Simulation summary

Formula & Space group & Functional & Remark & Highest-frequency Γ mode without LO–TO splitting [cm^-1] & measured \\
\hline
SbSeI & Pnma & HSEsol & without LO-TO splitting & 227 & SbSeI (Pnma): highest zone-centre phonon 206 cm⁻¹ (film, Raman scattering) \\
K3GdF6 & P2_1/c & vdW-DF3-opt2 & without LO-TO splitting & 451 & - \\
chalcopyrite ZnSnP2 & - & SCAN & without LO-TO splitting & 356 & - \\
inverse spinel NiFe2O4 & Imma & r²SCAN0 & without LO-TO splitting & 748 & NiFe2O4 (alloy, Fd-3m): highest zone-centre phonon 705 cm⁻¹ (295 K, polarized Raman) \\
cubic SrTiO3 & - & HSE06+D3 & without LO-TO splitting & 563 & highest zone-centre phonon 544 cm⁻¹ (cubic perovskite, single crystal, 300 K, infrared ellipsometry) \\
spinel ZnMn2O4 & - & BLYP & without LO-TO splitting & 626 & highest zone-centre phonon 679 cm⁻¹ (tetragonal spinel, ceramic, 300 K, micro-Raman scattering) \\
orthorhombic PdSe2 & Pbca & rev-vdW-DF2 & without LO-TO splitting & 199 & highest zone-centre phonon 271.5 cm⁻¹ (orthorhombic puckered pentagonal layered, 300 K, Raman) \\
rock-salt MnO & Fm-3m & B3LYP & without LO-TO splitting & 220 & highest zone-centre phonon 267 cm⁻¹ (295 K, infrared reflectivity) \\